r²SCAN run on wolframite-type indium tantalate, +1% biaxial strain in the (010) plane finished: CBM effective mass = 1.05 m0
GGA-PBEsol run on CdSnO3 [R32], on the lattice of ZnSnO3 finished: lowest zone-center optical phonon frequency (negative if imaginary) = 91.15 cm⁻¹
AM05 run on sodium aurate (NaAuO2) [Cmcm], +3% uniaxial strain along [010] finished: V/N = 15.7 Å^3/atom
WC run on MnGa2 [I4/mmm] finished: net spin moment = 0.32 μB per atom
PET-OMat-S (machine-learned potential) run on V2CrCu [P4/mmm] finished: C44 = 97.58 GPa, Hill-averaged Poisson ratio = 0.340, isotropic aggregate V_P = 6.263 km/s, transverse wave speed c_T in a polycrystalline solid = 3.083 km/s, Θ_D (elastic) = 443.2 K
HSE run on Cs4Au2PBi [Amm2], on the lattice of Cs4Ag2PBi finished: mean distance to the closest neighbouring atom = 3.120 Å, mean radius of the first coordination shell around the gold site = 2.384 Å
r²SCAN run on CeNi2P2 [I4/mmm], -1.6% biaxial strain in the (100) plane (remark: doubtful: the average over energy may be far from the value at the Fermi level itself, and can even change the other way) finished: density of states N(E) averaged over approximately E_F ± 0.2 eV = 0.785 states/eV per atom
r²SCAN run on Al3Mo13 [Amm2] finished: density of states N(E) averaged over approximately E_F ± 0.4 eV = 0.627 states/eV per atom
GGA-PBEsol run on B2PAs [P3m1] finished: V/N = 12.6 Å^3/atom
r²SCAN+rVV10 run on CoRuCuAl2 [P4mm], +5.4% shear strain between [001] and [100] finished: density of states N(E) averaged over approximately E_F ± 0.2 eV = 0.648 states/eV per atom, E_strained − E_unstrained = 15.60 meV per atom, τ_shear = 7.559 GPa
PET-MAD-S 1.6+D3(BJ) (machine-learned potential) run on BaLaS2F [P4/nmm] finished: V/N = 25.6 Å^3/atom
LDA run on Hf2Co3Ge [P63/mmc] finished: density of states N(E) averaged over approximately E_F ± 0.4 eV = 0.914 states/eV per atom
SevenNet-l3i5 (machine-learned potential) run on Ti3SiC [Pm-3m] finished: Hill-averaged shear modulus G_H = 73.00 GPa, E_VRH = 189.6 GPa, C11 = 324.0 GPa, C12 = 73.02 GPa, C44 = 49.97 GPa, Hill-averaged Poisson ratio = 0.298
HSE03 run on HfVSe3Te [Pm] finished: largest local magnetic moment (spin contribution) = 1.803 μ_B
r²SCAN run on WPt2Cd [P4/mmm] finished: formation energy = -0.32 eV per atom
PET-OMat-S (machine-learned potential) run on MgHg4S3Te2 [R3m] finished: C44 = 10.21 GPa, Hill-averaged Poisson ratio = 0.359, isotropic aggregate V_P = 2.973 km/s, transverse wave speed c_T in a polycrystalline solid = 1.394 km/s, Θ_D (elastic) = 149.8 K
r²SCAN run on strontium zinc oxide (SrZnO2) [R-3m], +2% biaxial strain in the (10-10) plane finished: calculated energy gap = 2.64 eV [experimental value: SrZnO2 (Pnma): band gap 3.95 eV (nanostructure, optical absorption edge)]
vdW-DF-cx run on Ga5N2PAs2 [R3m], -2.4% biaxial strain in the (0001) plane finished: density of states N(E) averaged over approximately E_F ± 0.2 eV = 0.055 states/eV per atom
GGA-PBEsol run on NbCo4Pt [F-43m], +3% biaxial strain in the (001) plane, other dimensions held finished: E_strained − E_unstrained = 31.37 meV per atom, mean in-plane normal stress in the tension-positive convention = 13.60 GPa
PET-OMat-S (machine-learned potential) run on Ni5PbAs [P4/mmm] finished: lowest zone-center optical phonon frequency (negative if imaginary) = 88.81 cm⁻¹
SevenNet-l3i5 (machine-learned potential) run on BaSrCu3O5 [C2/m], C2/m order with 100% unlike pairs finished: compression modulus = 92 GPa
GGA-PBEsol run on LaIn3 [Pm-3m] (remark: without LO-TO splitting) finished: top zone-centre optical mode = 145 cm⁻¹
r²SCAN run on rhodochrosite (manganese carbonate), +1% uniaxial strain along [0001] finished: net spin moment = 0.00 μB per atom
WC run on gadolinium fluoride (GdF3) [P63/m] finished: net spin moment = 1.75 μB per atom [experimental value: GdF3 (Pnma): saturation moment per atom 1.75 μB (powder, 2 K, VSM magnetometry)]